First-principles data

orthorhombic WMo₃Te₈ in No. 25 by r2SCAN meta-GGA (remark: doubtful: it includes the strain energy of another functional's geometry) -> formation energy -0.3 eV per atom
monoclinic In₃As₂Sb in No. 10 by r2SCAN+D3(BJ) (remark: doubtful: it includes the strain energy of another functional's geometry) -> formation energy -0.1 eV per atom
cubic MnCoNi₂ in No. 216 by r2SCAN meta-GGA (remark: doubtful: it includes the strain energy of another functional's geometry) -> formation energy -0.1 eV per atom
trigonal Cd₆SSe₅ in No. 156 by r2SCAN meta-GGA -> formation energy -0.8 eV per atom
trigonal Zn₅HgTe₆ in No. 156 by DFT-LDA -> formation energy -0.3 eV per atom
tetragonal Mg₂CuZnS₄ in No. 99 by GGA-PBE -> formation energy -0.8 eV per atom
monoclinic HfSnP₂I₂ in No. 6 by PBE+D3(BJ) -> formation energy -0.5 eV per atom
epsilon-Ti2N in P42/mnm by DFT-LDA -> formation energy -1.6 eV per atom [experiment: formation enthalpy -397.4 kJ/mol (handbook value quoted as experimental)]
cubic K₂TaCl₆ in No. 225 by SevenNet-l3i5 (machine-learned potential) -> formation energy -1.7 eV per atom [experiment: formation enthalpy -1684 kJ/mol, or -1.939 eV/atom (powder, 298.15 K, National Bureau of Standards evaluation of thermochemical measurements)]
GeSi3O8 in Immm by r2SCAN+rVV10 (remark: doubtful: it includes the strain energy of another functional's geometry) -> formation energy -2.7 eV per atom
orthorhombic NiAl₂ in No. 71 by GGA-PBE -> formation energy -0.4 eV per atom
Ba2TiTaO6 in P4/mmm by rSCAN (remark: doubtful: it includes the strain energy of another functional's geometry) -> formation energy -3.3 eV per atom